crystal & space group & theory & volume per atom [Å³/atom] & experiment \\
\hline
BaTm2ZnO5 & Pnma & r2SCAN0 & 13.1 & volume = 13.57 Å³/atom (diffraction) \\